First-principles data

DFT (r2SCAN) gives Li2Sn2S3 [C2/m] a ρ of 3.76 g/cm³, an E_compound − E_competing phases of 39 meV atom⁻¹ and an E_coh per atom of 3.54 eV per atom.

r2SCAN+rVV10 gives trigonal Ge2O6Zr [P-31m, #162] a ρ of 5.91 g/cm³, an E_compound − E_competing phases of 40 meV atom⁻¹ and an E_coh per atom of 5.98 eV per atom.

Boltzmann equation in PET-OMat, on a structure that the potential relaxed and DFT didn't predicts that cubic zinc gallate [Fd-3m, #227] (temperature: 600) has an off-diagonal share of the lattice thermal conductivity at 600 K in an MLIP-based BTE calculation of 8.59 %, a τ_4ph⁻¹/τ_tot⁻¹ for heat-carrying phonons at T = 600 K (machine-learned potential, Boltzmann equation) of 9.5 %, a thermal-conductivity-weighted median phonon mean free path at 600 K from the BTE with a machine-learning interatomic potential of 43.8 nm, a MLIP lattice thermal conductivity in the a direction at 600 K from the phonon BTE of 8.27 W/m-K, a κ_lat along the b axis at 600 K from the phonon Boltzmann equation with a machine-learned potential of 8.27 W/m-K and a κ_L along c at 600 K (MLIP-BTE) of 8.27 W/m-K.

PBE0 gives tetragonal AgAsIn2Te2 [I-4m2, #119] a heat of formation of -0.40 eV per atom.

r2SCAN+rVV10 predicts that tetragonal Cu6NbTaTe8 [P-4m2, #115] has a rigidity modulus of 25 GPa and a Young's modulus E of 62 GPa.

DFT (r2SCAN) gives L12 AgCu3 [Pm-3m, #221] a magnetic moment per atom of 0.00 μB/atom.

DFT (r2SCAN) predicts that orthorhombic GaMn2Pt5 [Cmmm, #65] has a heat of formation of -0.66 eV per atom.

DFT (r2SCAN) gives Ta2Au [Fmmm] a transport spin polarisation P_t (negative for minority spin) of 0.00 %, a min. plasma freq. over all directions of 4.63 eV, a largest principal plasma frequency of 6.40 eV, a bulk resistivity times mean free path, ρ_0λ of 9.9 10⁻¹⁶ Ω m², a resistivity–mean free path product along the most favorable axis of 8.1 10⁻¹⁶ Ω m² and a ρλ along the worst axis of 17.4 10⁻¹⁶ Ω m².

DFT (r2SCAN) predicts that the monoclinic B2CaO6Sr2(11-2) surface [C2/m, #12] has a surface energy σ of 0.54 J/m2.

an optimally tuned hybrid (PBE-based) predicts that orthorhombic GaNOZn [Pmc21, #26] has an optimally tuned α_SR of 22.8 % and a spread of the Wannier function used for tuning of 1.47 Å².

r2SCAN+rVV10 gives the rhombohedral BiSb3Te6(0001) surface [R3m, #160] a surface energy σ of 0.16 J/m2.

DFT (r2SCAN) gives the (01-15) surface of YHfZr2N4 [R3m] a surface energy σ of 1.90 J/m2.

HSE06, on the structure from r2SCAN, of the electrons alone, at long wavelengths gives monoclinic Ca3GaN3 [C2/m, #12] a birefringence at the HSE06 level of 0.075 and a n (HSE06) of 2.319.

DFT (r2SCAN) predicts that tetragonal BiNbTi2 [P4/mmm, #123] has a ρ of 8.71 g/cm³, an E_compound − E_competing phases of 21 meV atom⁻¹, an E_coh per atom of 4.67 eV per atom and a D(E_F) of 0.74 per eV per atom.

DFT (r2SCAN) gives tetragonal AgAsGa2Se2 [I-4m2, #119] a ρ of 5.49 g/cm³, an E_compound − E_competing phases of 23 meV atom⁻¹ and an E_coh per atom of 3.23 eV per atom.

DFT (r2SCAN) gives orthorhombic Pd2SiY [Pnma, #62] a heat of formation of -1.00 eV per atom.

DFT (r2SCAN) predicts that monoclinic AsBeZr2 [P21/m, #11] has a bulk elastic modulus of 139 GPa.

r2SCAN+U gives monoclinic LaMnO6SrTa [Pc, #7] a ρ of 6.99 g/cm³ and an E_compound − E_competing phases of -23 meV atom⁻¹.

r2SCAN+rVV10 gives Cu2TiSe3 [C2/m] a κ_lat along the a axis at 300 K from the phonon Boltzmann equation in r2SCAN of 2.32 W/m-K, a lattice thermal conductivity along the b axis at 300 K (BTE, r2SCAN) of 3.26 W/m-K, a c-axis phonon thermal conductivity κ_ph at T = 300 K (Boltzmann transport equation, r²SCAN meta-GGA) of 2.14 W/m-K, a phonon mean-free-path at a normalised accumulated thermal conductivity of 0.5 at 300 K (Peierls–Boltzmann equation, r²SCAN) of 59.0 nm, a Tr(κ_L)/3 of the isotopically pure material at 300 K (BTE, r2SCAN functional) of 2.61 W/m-K and a proportion of heat-carrying phonon scattering due to four-phonon interactions in an r2SCAN BTE calculation at 300 K of 7.7 %.

DFT (r2SCAN) gives trigonal Mg3S2Se [P-3m1, #164] (temperature: 300) a κ_L along the highest-κ direction at 300 K (r2SCAN, BTE) of 6.08 W/m-K, a Tr(κ_L)/3 of the isotopically pure material at 300 K (BTE, r2SCAN functional) of 5.89 W/m-K, a proportion of heat-carrying phonon scattering due to four-phonon interactions in an r2SCAN BTE calculation at 300 K of 11.6 %, a phonon mean-free-path at a normalised accumulated thermal conductivity of 0.5 at 300 K (Peierls–Boltzmann equation, r²SCAN) of 14.1 nm, a κ_lat along the a axis at 300 K from the phonon Boltzmann equation in r2SCAN of 6.08 W/m-K and a lattice thermal conductivity along the b axis at 300 K (BTE, r2SCAN) of 6.08 W/m-K.

DFT (r2SCAN) predicts that zinc aluminate spinel has a volume of 9.4 Å³ per atom. As measured, it has a volume of 9.46 Å³/atom (diffraction).

Ziman's formula (on r2SCAN's electron-phonon coupling, with PBEsol's spin-orbit correction) predicts that cubic NbRe2Ti [Fm-3m, #225] has a relative temperature coefficient of the electron-phonon resistivity, d(ln ρ)/dT, at 300 K of 0.380 % per K.

DFT (r2SCAN) predicts that the monoclinic N4Sc5Zr(11-2) surface [C2/m, #12] has a surface energy σ of 1.35 J/m2.

DFT (r2SCAN) predicts that garnet-type Cd3Ga2Ge3O12 has a ρ of 6.46 g/cm³, an E_compound − E_competing phases of -30 meV atom⁻¹ and an E_coh per atom of 4.52 eV per atom.